At the B1WC level, a neutral S vacancy in Ba3OS2 (space group P-3m1) (24-atom cell) (remark: doubtful: the moment doesn't fit the electron count, so bands are partly filled on this k-mesh) shows a calculated widest gap near the Fermi level of 1.603 eV, a calculated gap between filled and empty levels of 0.000 eV, a net spin moment of the cell of 1.5 μB and a largest spin moment on one atom of 0.022 μB.
At the HSE level, a vanadium atom occupying a Ga lattice site in zinc-blende GaN (space group F-43m) (1 in 16) (remark: doubtful) shows a calculated widest gap near the Fermi level of 2.106 eV. In the lab, undoped GaN (cubic, F-43m) shows a band gap of 3.3 eV.
According to AM05, a Lu atom occupying a Mg lattice site in ringwoodite (Mg2SiO4) (1 in 8) (remark: doubtful: the moment doesn't fit the electron count, so bands are partly filled on this k-mesh) has a calculated widest gap near the Fermi level of 3.566 eV and a calculated gap between filled and empty levels of 0.000 eV. In the lab, undoped Mg2SiO4 (forsterite, olivine, Pnma) shows a band gap of 8.8 eV (approximate).
At the LDA level, a Ru atom occupying a W lattice site in 2H-WTe2 (space group P63/mmc) (1 in 8) shows a calculated widest gap near the Fermi level of 0.261 eV and a calculated gap between filled and empty levels of 0.261 eV. Measurements on WTe2 (6-layer polytype, Pmn21) find a band gap of 0.03 eV (film, doped, 2 layers, 10 K, ARPES).